- alpha-silver difluoride (No. 61), -3% uniaxial deformation along [100]: rVV10 electronic density of states near the Fermi level (within about 0.4 eV) 0.559 states/eV per atom
- rhombohedral GaAuTe2 (No. 160), keeping the AuInTe2 lattice: PW91 (remark: doubtful) electronic density of states near the Fermi level (within about 0.2 eV) 0.254 states/eV per atom
- cubic Li2S (lithium sulphide) (No. 224): WC electron band mass 0.39 m0
- diamond cubic elemental silicon (No. 227): DFT (LDA) bulk modulus B 96 GPa [experimental value: bulk modulus 97.83 GPa (diamond, single crystal, from stiffness constants)]
- cubic argentous oxide (No. 224), -1% (001) biaxial strain: SCAN strain energy per atom 0.594 meV/atom, mean biaxial stress (tension positive) -0.475 GPa
- monoclinic In3P2As (No. 9), -1% uniaxial deformation along [001]: PBE0@PBE calculated min. direct gap 1.589 eV
- cubic CoVSi (No. 216), -2% (001) biaxial strain: WC orientationally averaged effective hole mass (harmonic average) 0.636 m0
- rhombohedral TiVCN (No. 160), +2% uniaxial deformation along [1-100]: GFN1-xTB (tight binding) volume 9 Å³/atom
- trigonal GaInN2 (No. 156), +4.5% (0001) biaxial strain: HSE06@PBE calculated min. direct gap 1.140 eV [experimental value: In0.5Ga0.5N (alloy, wurtzite, P63mc): band gap 1.75 eV (film, 295 K, optical absorption)]
- trigonal Cr2TiK6F18 (No. 150): PBE+U volume 19 Å³/atom
- tetragonal Al2LuLaO6 (No. 121), pressurized to 3 GPa: DFT-PBE volume 11 Å³/atom
- hexagonal Ge3Si3N8 (No. 174), +1.5% (0001) biaxial strain: PET-OMat-S+D3(BJ) (machine-learned potential) strain energy per atom 7.099 meV/atom, mean biaxial stress (tension positive) 6.607 GPa
- HfO2 (P21/c), on the lattice of TiO2: HSEsol calculated band-gap energy 6.2 eV [experimental value: unstrained HfO2 (monoclinic, P21/c): band gap 5.7 eV]
- orthorhombic Sr2CuO3 (distrontium copper trioxide) (No. 71), +1.5% (001) biaxial strain: DFT-PBEsol longest Sr–neighbour distance in the first coordination sphere 2.666 angstrom, strain perpendicular to the (001) plane -0.887 %
- monoclinic SnGeSeTe (No. 6), +1.8% [100]/[010] shear strain: GLLB-SC electron band mass 0.26 m0
- trigonal SiSe2 (silicon(IV) selenide) (No. 164): r²SCAN+D3(BJ) formation energy -0.4 eV per atom [experimental value: SiSe2 (Ibam): formation enthalpy -180 kJ/mol (298 K, thermochemical tables)]
- AlIn3P4 (Cm): DFT-r2SCAN ρ 4.232 g/cm3, nearest-neighbor distance averaged over all atoms 2.461 angstrom, cell parameter a 15.18 angstrom, unit-cell parameter b 4.086 angstrom, cell length c 7.077 angstrom, lattice angle β of the conventional cell 117.7 °
- orthorhombic Cd4S3Se (No. 38): Stillinger-Weber (force field) volume 26 Å³/atom
- rhombohedral SnCs4GeBr12 (No. 166): SevenNet-0 (machine-learned potential) (remark: without LO-TO splitting) top zone-centre optical mode 223 cm⁻¹
- monoclinic Nb3Ta2P5 (No. 12): DFT (LDA) electronic density of states near the Fermi level (within about 0.2 eV) 0.639 states/eV per atom
- monoclinic Zn4Cd2PbSnTe8 (No. 6), -1.2% (010) biaxial strain: revTPSS calculated band-gap energy 0.9 eV
- tetragonal RuCaO2S (No. 123): AM05 electronic density of states near the Fermi level (within about 0.2 eV) 0.544 states/eV per atom
- δ-molybdenum mononitride (No. 186): DFT-PBEsol cell parameter a 5.691 angstrom, cell length c 5.618 angstrom, ρ 9.271 g/cm3, nearest-neighbor distance averaged over all atoms 2.132 angstrom [experimental value: a = 5.725, c = 5.608 Å (hexagonal, N superlattice); MoN (hexagonal): density 9.18 g/cm³ (theoretical (full) density)]
- SnGe2O6 (C2), -1.2% biaxial strain in the (001) plane: DFT-r2SCAN unit-cell parameter b 4.880 angstrom, cell length c 5.893 angstrom, ρ 4.599 g/cm3, nearest-neighbor distance averaged over all atoms 1.769 angstrom, shortest O–X distance (X in the first shell) 1.738 angstrom, longest O–neighbour distance in the first coordination sphere 1.949 angstrom
- tetragonal Ni6FeMn (No. 123): RPBE electronic density of states near the Fermi level (within about 0.2 eV) 0.674 states/eV per atom, spin polarisation near the Fermi level -43.18 %, highest spin moment of any atom 3.456 Bohr magnetons
- pyrochlore lanthanum dititanate: DFT-PBEsol (remark: without LO-TO splitting) top zone-centre optical mode 710 cm⁻¹
- cubic InGa3N4 (No. 221): DFT-PBE calculated band-gap energy 0.0 eV [experimental value: InGa3N4 (alloy, P63mc): band gap 2.55 eV (film, 105 nm, 295 K, optical transmission)]
- La2RuAlO6 (P4/mmm): PET-OMat-S (machine-learned potential) frequency of the lowest Γ-point optical mode (negative values denote imaginary frequencies) -72.43 cm⁻¹
- cubic perovskite potassium magnesium trifluoride (No. 221): DFT-PBE εs 7 [experimental value: static permittivity 5.39 (single crystal, infrared reflectivity at room temperature)]
- rhombohedral Al2SeS (No. 160), pressurized to 1.5 GPa: MACE-MPA-0+D3(BJ) (machine-learned potential) volume 22 Å³/atom
- GeSiO4 (Cmmm), at 4 GPa: GW (G0W0 from PBE) calculated min. direct gap 5.320 eV
- trigonal MoNbSSe3 (No. 156): DFT-r2SCAN electronic density of states near the Fermi level (within about 0.2 eV) 0.457 states/eV per atom